Simulation summary

GGA-PBEsol run on SnPt3S8, ultrathin sheet finished: IP = 6.11 eV
GGA-PBEsol run on cubic CsPbF3 in Pm-3m, -1.5% biaxial strain in the (001) plane finished: density = 6.089 g/cm³, nearest-neighbor distance averaged over all atoms = 2.572 angstrom, shortest bond length from F to its first coordination sphere = 2.366 angstrom, distance from fluorine to the furthest atom in its first coordination sphere = 2.418 angstrom, out-of-plane strain normal to (001) = 0.694 % [lab value: unstrained CsPbF3 (Pm-3m): density = 6 g/cm³]
vdW-DF-cx run on TiPtTe4 in P2/m, monoclinic finished: net spin moment = 0.01 Bohr magnetons per atom
PET-MAD-S 1.6+D3(BJ) (machine-learned potential) run on GaBNAs in P-6m2, hexagonal, under 1.5 GPa pressure finished: cell volume per atom = 16.4 Å^3/atom
GGA-PBEsol run on AuCu3-type LuGa3 finished: cell volume per atom = 17.7 Å^3/atom [lab value: volume = 18.11 Å³/atom (diffraction)]
PET-OMat-S+D3(BJ) (machine-learned potential) run on stannite CZTSe, +1.5% (100) biaxial strain finished: total energy per atom referenced to zero strain = 1.883 meV/atom, average of the two in-plane principal stresses (tension taken as positive) = 0.881 GPa
GGA-PBEsol run on Ga5Al2SbAs6 in R3m, rhombohedral, under 4 GPa pressure finished: relative change in volume ΔV/V0 = -5.254 %
GGA-PBE run on hexagonal-diamond germanium finished: density = 5.036 g/cm³, nearest-neighbor distance averaged over all atoms = 2.492 angstrom, lattice constant a = 4.063 angstrom, lattice constant c = 6.701 angstrom, min. NN distance for Ge = 2.492 angstrom [lab value: Ge (P63/mmc): a = 3.986, c = 6.577 Å (nanostructure, synchrotron X-ray diffraction); Ge (fcc, Fd-3m): density = 5.32 g/cm³ (293 K)]
r²SCAN+D3(BJ) run on HfTe2I2, ultrathin sheet finished: theoretical minimum direct energy gap = 1.429 eV
GGA-PBEsol run on ScHf2TaO8 in I-4, tetragonal, (001) plane strained biaxially by +3%, remaining dimensions unchanged (remark: without LO-TO splitting) finished: ω_max(Γ) = 769 1/cm
r²SCAN run on TaBSn2 in P3m1 (remark: without LO-TO splitting) finished: ω_max(Γ) = 464 1/cm
HSE06 run on TiGe3O8 in C2/m, monoclinic, lattice fixed to that of TiSi3O8 finished: theoretical minimum direct energy gap = 4.285 eV
revPBE+D3(BJ) run on Zn3SSeTe in Cm, monoclinic finished: theoretical band-gap energy = 1.36 eV
GGA-PBEsol run on MgTi2O4 in I4/mmm, tetragonal finished: theoretical band-gap energy = 0.00 eV
GW (G0W0@PBE) run on cubic BTO in Pm-3m, cubic, under uniaxial strain of -2.4% in the [111] direction finished: theoretical minimum direct energy gap = 3.023 eV [lab value: unstrained BaTiO3 (Pm-3m): band gap = 3.41 eV (thermal gap from high-temperature equilibrium conductivity (above 600 C), conductivity minimum vs PO2)]
GGA-PBEsol run on MnFePtNi9 in Amm2 finished: theoretical band-gap energy = 0.00 eV